{"formula": "L12 FePd3", "case": "substitutional Zr on the Fe site, 1 in 8", "xc": "PBEsol", "remark": "doubtful", "net spin moment of the cell [μB]": 29.91}
{"formula": "Al2In4N4SbP", "sg": "Cm, monoclinic", "xc": "r2SCAN", "volume [Å³/atom]": 17.7}
{"formula": "Ca3CuN2O(110)", "sg": "P4/mmm, tetragonal", "case": "4.9 Å film", "xc": "HISS", "remark": "doubtful: it includes the strain energy of another functional's geometry", "surface energy [J/m2]": 0.71}
{"formula": "Ce2Ni2Sn", "sg": "Immm, orthorhombic", "xc": "PBEsol", "lattice constant a [Å]": 4.386, "lattice constant b [Å]": 5.764, "lattice constant c [Å]": 7.711, "density [g/cm³]": 8.796, "mean distance to the nearest neighbour [Å]": 2.681, "shortest distance between two atoms [Å]": 2.474, "measured": "a = 4.381, b = 5.728, c = 8.57 Å (orthorhombic W2CoB2-type, 300 K, powder X-ray diffraction, on the paper's own axes)"}
{"formula": "Ti8PdNi3", "sg": "P4/mmm, tetragonal", "case": "neutral antisite Pd on the Ti sublattice (site 2 of 4), 48-atom cell", "xc": "BEEF-vdW", "density of states within about 0.4 eV of the Fermi level [states/eV per atom]": 0.938, "spin polarisation near the Fermi level [%]": -0.37, "net spin moment of the cell [μB]": 1.902, "largest spin moment on one atom [μB]": 0.222}
{"formula": "LaY2In(100)", "sg": "I-4m2, tetragonal", "case": "4.8 Å film", "xc": "r2SCAN+SOC", "work function [eV]": 2.75}
{"formula": "Ca2Zn3Ga4Al", "sg": "P-4m2", "case": "neutral Zn interstitial, 30-atom cell, from the pure elements", "xc": "LDA", "remark": "doubtful: it includes the strain energy of another functional's geometry", "formation energy [eV]": 1.35}
{"formula": "Cd3Zn2S2Te3(11-20)", "sg": "R3m, rhombohedral", "case": "8.5 Å film", "xc": "PBEsol", "ionization energy [eV]": 5.45}
{"formula": "Cu2Ga4P2SeS3", "sg": "C2, monoclinic", "xc": "r2SCAN", "bulk modulus [GPa]": 83}
{"formula": "Bi2OSF2(110)", "sg": "Pmc21, orthorhombic", "case": "3.4 Å film", "xc": "PBEsol", "ionization energy [eV]": 6.11}
{"formula": "Pd5Ag2", "sg": "C2/c, monoclinic", "xc": "r2SCAN", "shortest distance between two atoms [Å]": 2.754}
{"formula": "NbRhNi2(001)", "sg": "Pmmn, orthorhombic", "case": "13.8 Å film", "xc": "r2SCAN", "mean distance to the nearest neighbour [Å]": 2.563, "distance between the film's outermost nuclei [Å]": 12.05, "shortest distance between two atoms [Å]": 2.521}